First-principles data

orthorhombic CoLuC$_{2}$ [Amm2]
functional: r2SCAN
E$_{form}$: -0.37 eV per atom

chalcopyrite LiInTe2 [I-42d]
functional: HSE06
calculated minimum direct energy gap: 2.26 eV
experimental value: band gap 1.5 eV (tetragonal, direct)

orthorhombic niobium dioxyfluoride (NbO$_{2}$F) [Imma]
functional: r2SCAN with independent particles and HSE06's gap
IPA optical dielectric constant: 4.55
difference in optical absorption threshold between polarizations: 1.19 eV
photovoltaic efficiency limit for an absorber thickness of 500 nm: 4.2 %
abs. coeff. (589 nm): 0.00 per μm

cubic In$_{2}$Hg$_{2}$Ni [Pn-3m]
functional: r2SCAN
density: 10.20 g/cm3
decomposition energy (negative if stable): 72 meV per atom
energy of cohesion: 2.12 eV per atom
electronic DOS g(E$_{F}$): 0.64 per eV per atom

TcSeS [F-43m]
functional: r2SCAN
m*$_{e}$ along the lightest axis: 0.42 m0
electron effective mass in the heaviest direction: 0.42 m0
electron DOS mass: 0.87 m0
vertical energy gap from the conduction band edge to the next band up: 0.53 eV
smallest vertical gap to the next band up among states near the conduction band edge: 0.39 eV
hole effective mass in the lightest direction: 0.53 m0

cubic Al$_{4}$DyLa [F-43m]
functional: linear response in r2SCAN
electron-phonon coupling constant λ: 1.04

monoclinic Sb$_{4}$As$_{3}$O$_{16}$P [P2$_{1}$/m]
functional: r2SCAN
cell volume per atom: 14.9 A^3/atom

rhombohedral Sn$_{4}$As$_{3}$ [R-3m]
functional: isotropic Eliashberg theory in r2SCAN
isotropic Eliashberg T$_{c}$: 0.9 K
experimental value: superconducting temperature 1.14 K (in a structure assigned to a non-centrosymmetric group, by heat capacity, on a single crystal)